{"formula": "Hg3Zn5S8", "sg": "P3m1", "case": "+3% biaxial strain in the (0001) plane", "xc": "GGA-PBE", "total energy per atom referenced to zero strain [meV atom⁻¹]": 12.36, "mean in-plane stress σ_∥ (positive = tensile) [GPa]": 2.965}
{"formula": "tellurium (Te)", "sg": "No. 221", "case": "[100], [001] shear strain component = +2.25%", "xc": "GGA-PBE", "electronic density of states near the Fermi level (within about 0.2 eV) [states/eV per atom]": 0.586, "average band velocity magnitude at E_F [10⁵ m/s]": 15.44, "total energy per atom referenced to zero strain [meV atom⁻¹]": 0.184, "shear stress component [GPa]": 0.103}
{"formula": "GeTi3O8", "sg": "P312", "case": "-4.5% uniaxial strain along [0001]", "xc": "rigid-ion Morse (force field)", "atomic volume [Å^3/atom]": 22.2}
{"formula": "cubic cesium lead triiodide", "experiment": "CsPbI3 (Pnma): formation enthalpy = -538.9 kJ/mol (solution calorimetry in DMSO)", "xc": "LAK", "E_form [eV/atom]": -1.33}
{"formula": "zinc-blende gallium antimonide", "experiment": "highest zone-centre phonon = 225.6 cm⁻¹ (zinc blende, Raman scattering)", "xc": "PW91", "remark": "without LO-TO splitting", "maximum zone-center phonon frequency (no LO-TO splitting) [cm⁻¹]": 212}
{"formula": "cobalt nickel silicide (CoNiSi4)", "sg": "No. 123", "case": "-4.5% (001) biaxial strain, out-of-plane dimension fixed", "xc": "GGA-PBEsol", "lowest Γ-point phonon frequency excluding acoustic modes (imaginary reported as negative) [cm⁻¹]": 222.2}
{"formula": "magnesium indium aluminum oxide (MgInAlO4)", "sg": "No. 160", "case": "at 2 GPa", "xc": "GGA-PBEsol", "lattice parameter a [angstrom]": 3.269, "c lattice constant [angstrom]": 25.05, "ρ [g/cm^3]": 4.944, "⟨d_NN⟩ [angstrom]": 1.936, "shortest O nearest-neighbour distance [angstrom]": 1.854, "maximum first-shell bond length around oxygen [angstrom]": 2.167}
{"formula": "Pd-Ni-Au-In compound PdNi6AuIn4", "sg": "No. 25", "case": "+1.6% (001) biaxial strain, out-of-plane dimension fixed", "xc": "GGA-PBE", "⟨d_NN⟩ [angstrom]": 2.587, "shortest Pd nearest-neighbour distance [angstrom]": 2.554, "maximum first-shell bond length around palladium [angstrom]": 2.638}
{"formula": "MgHgS10", "sg": "C2/m", "xc": "PBE+D3(BJ)", "atomic volume [Å^3/atom]": 22.0}
{"formula": "titanium niobium nitride (Ti3Nb2N5)", "sg": "No. 166", "xc": "MACE-MPA-0 (machine-learned potential)", "E_form [eV/atom]": -1.47}
{"formula": "wurtzite gallium phosphide", "sg": "No. 186", "case": "[0001], [11-20] shear strain component = +5.4%", "experiment": "unstrained GaP (zincblende, F-43m): static permittivity = 11.1 (300 K)", "xc": "GGA-PBEsol", "remark": "doubtful", "ε(0)": 12.4}
{"formula": "M'-YTaO4", "sg": "P2/c", "case": "-0.5% biaxial strain in the (100) plane", "experiment": "unstrained YTaO4 (P2/c): volume = 12.22 Å³/atom (diffraction)", "xc": "AM05", "atomic volume [Å^3/atom]": 12.1}